DFT results

* strontium copper selenide SrCuSe2 (P4/mmm): SevenNet-0 (machine-learned potential) elastic modulus C44 14.11 GPa, νH 0.390, longitudinal acoustic velocity (polycrystalline average) 3.427 km/s, shear sound speed (polycrystalline) 1.457 km/s, θD from elastic constants 166.7 K
* V9Nb4 (R-3m): HSE06 theoretical bandgap energy 0.0 eV
* selenium monosulfide (SeS) (P1): rev-vdW-DF2 (remark: doubtful: it relaxed to a cell whose proportions differ from the given one's by over 8%) theoretical bandgap energy 1.1 eV
* indium cobalt iodide InCoI3 (C2/m): PBEsol+DMFT theoretical bandgap energy 2.8 eV
* cobalt ruthenium arsenide CoRuAs (F-43m): rSCAN (remark: doubtful) total magnetic moment per atom 0.2 μB per atom
* barium copper oxide Ba2CuO3 (Immm): r²SCAN N(E) within ~0.2 eV of EF 0.116 states/eV per atom
* molybdenum chromium platinum nitride Mo2CrPtN (P4/mmm): HSE06 (remark: doubtful: it includes the strain energy of another functional's geometry) ΔHf -0.3 eV per atom
* magnesium lead mercury telluride MgPb2Hg2Te5 (Imm2): r²SCAN volume per atom 40 Å³ per atom
* sodium thallium niobium oxide Na2TlNbO4 (I-42m), biaxially strained by +1% in the (110) plane: optB86b-vdW harmonic average of the effective mass of holes over crystal directions 2.870 mₑ
* scandium sulfide Sc6S (P-31m): r²SCAN mass per unit volume 3.005 g cm⁻³, avg. NN distance rNN 2.492 angstrom, cell parameter a 5.925 angstrom, cell length c 5.485 angstrom, ⟨d⟩ from the S site to its 6 NNs 2.492 angstrom
* C16H8N2 (P-1), under 1 GPa: HSE06+D3 volume per atom 10 Å³ per atom [experiment: C16H8N2 (P-1) at ambient pressure: volume = 10.38 Å³/atom (103 K, diffraction)]
* intermetallic V4Fe4Zn3Cu (I4mm): PBEsol N(E) within ~0.4 eV of EF 0.698 states/eV per atom, spin polarisation near the Fermi level -0.27 %, largest single-site spin moment (m_max) 0.258 μB
* Hg2Cd5S7 (I-4m2): LDA volume per atom 24 Å³ per atom
* niobium molybdenum titanium oxide NbMoTi2O8 (C222), biaxially strained by -1.5% in the (001) plane: PBEsol (remark: doubtful: the average over energy may be far from the value at the Fermi level itself, and can even change the other way) N(E) within ~0.4 eV of EF 0.445 states/eV per atom
* Cu3PbS2Se2 (Fmm2): r²SCAN cell parameter a 7.839 angstrom, lattice constant b 7.863 angstrom, cell length c 11.13 angstrom, mass per unit volume 6.001 g cm⁻³, avg. NN distance rNN 2.343 angstrom
* CuAlSiO4 (I-4): PBEsol effective mass of electrons 0.42 mₑ